DFT results

Si3CGe2 (space group No. 8)
functional: GFN1-xTB (tight binding)
N(E) within ~0.4 eV of EF: 0.135 states/eV per atom

Pd4Ni4Ge3Si5 (space group No. 6)
functional: DFT-PBEsol
N(E) within ~0.4 eV of EF: 0.284 states/eV per atom

InNbC2 (space group No. 156), P3m1 order with 12% unlike pairs
functional: DFT-PBEsol
N(E) within ~0.4 eV of EF: 0.444 states/eV per atom
total energy with respect to the P63mc-ordered phase: 45.68 meV per atom

W3NbS6Se2 (space group No. 156)
functional: GFN1-xTB (tight binding)
N(E) within ~0.4 eV of EF: 0.289 states/eV per atom
G_Hill: 26.05 GPa
isotropic Young's modulus in the Voigt–Reuss–Hill (VRH) scheme: 68.26 GPa
c11: 176.8 GPa
c12: 34.90 GPa
c13: 14.10 GPa

MoZrCrN3 (space group No. 156)
functional: DFT (r2SCAN)
remark: not the ground state
N(E) within ~0.4 eV of EF: 0.372 states/eV per atom
largest on-site spin moment: 2.410 Bohr magnetons

Ti4FeS8 (space group C2/m), at 2.5 GPa
functional: GFN1-xTB (tight binding)
remark: doubtful: it relaxed to a cell whose proportions differ from the given one's by over 8%
N(E) within ~0.4 eV of EF: 1.780 states/eV per atom

CoNi7SiGe7 (space group Cm), +0.75% biaxial strain in the (100) plane
functional: DFT-PBEsol
remark: doubtful: the average over energy may be far from the value at the Fermi level itself, and can even change the other way
N(E) within ~0.4 eV of EF: 0.326 states/eV per atom

AlB5N4Sb2 (space group No. 156)
functional: r2SCAN+rVV10
N(E) within ~0.4 eV of EF: 0.350 states/eV per atom

TaVN2 (space group No. 174), at 6 GPa
functional: DFT (LDA)
N(E) within ~0.4 eV of EF: 0.213 states/eV per atom

PdCo (space group P-3m1)
functional: PW91
remark: not the ground state
N(E) within ~0.4 eV of EF: 1.098 states/eV per atom
largest on-site spin moment: 1.838 Bohr magnetons
experiment: PdCo (phase not stated): ordered moment = 2 μB (for Co, neutron diffraction)

NiAs-type CrSb, spins ferromagnetic
functional: DFT-PBEsol
N(E) within ~0.4 eV of EF: 0.600 states/eV per atom
DOS spin polarization near EF: 27.31 %
largest on-site spin moment: 2.631 Bohr magnetons
experiment: CrSb (hexagonal, P63/mmc): ordered moment = 2.7 μB (for Cr, neutron diffraction)

W2Nb2Se7Te (space group No. 6), +3% biaxial strain in the (001) plane
functional: PBE+D3(BJ)
N(E) within ~0.4 eV of EF: 0.460 states/eV per atom
elastic strain energy: 21.33 meV per atom
mean in-plane normal stress in the tension-positive convention: 5.212 GPa

PtSSe (space group No. 8), P3m1 order
functional: DFT (r2SCAN)
remark: doubtful
N(E) within ~0.4 eV of EF: 0.146 states/eV per atom

YOs3AlSi (space group No. 194)
functional: PW91
N(E) within ~0.4 eV of EF: 0.939 states/eV per atom

Sc2FeO3S (space group No. 187), spins ferromagnetic
functional: DFT-PBE
N(E) within ~0.4 eV of EF: 0.203 states/eV per atom
DOS spin polarization near EF: -60.22 %
largest on-site spin moment: 3.412 Bohr magnetons

ZrNb4TaN6 (space group No. 156)
functional: DFT-PBEsol
N(E) within ~0.4 eV of EF: 0.415 states/eV per atom

Si5C7 (space group No. 38)
functional: r2SCAN+rVV10
N(E) within ~0.4 eV of EF: 0.206 states/eV per atom

MgNi4S6 (space group R-3)
functional: DFT-PBE
N(E) within ~0.4 eV of EF: 0.589 states/eV per atom

LaMnZn2 (space group No. 123), no spin
functional: PW91
N(E) within ~0.4 eV of EF: 1.501 states/eV per atom

Nb2TaVO8 (space group Cmm2)
functional: DFT (r2SCAN)
remark: not the ground state
N(E) within ~0.4 eV of EF: 0.300 states/eV per atom
DOS spin polarization near EF: 69.08 %
largest on-site spin moment: 1.899 Bohr magnetons

nichromite (NiCr2O4), -1.5% uniaxial strain along [001]
functional: DFT-PBEsol
N(E) within ~0.4 eV of EF: 0.514 states/eV per atom
DOS spin polarization near EF: 97.43 %
largest on-site spin moment: 2.241 Bohr magnetons
elastic strain energy: 0.575 meV per atom
uniaxial stress σ (positive in tension): -1.238 GPa
experiment: unstrained NiCr2O4 (Fddd): ordered moment = 1.83 μB (for Ni, 2 K, neutron powder diffraction)

NiCo2CuAl2 (space group No. 115)
functional: DFT-PBEsol
N(E) within ~0.4 eV of EF: 1.062 states/eV per atom
DOS spin polarization near EF: -59.09 %
largest on-site spin moment: 1.550 Bohr magnetons

Tl2VCS (space group No. 187), spins ferromagnetic
functional: SCAN
N(E) within ~0.4 eV of EF: 0.155 states/eV per atom
DOS spin polarization near EF: 30.44 %

Li4NiF7 (space group F-43m)
functional: DFT-PBEsol
remark: doubtful
N(E) within ~0.4 eV of EF: 0.248 states/eV per atom
DOS spin polarization near EF: 78.54 %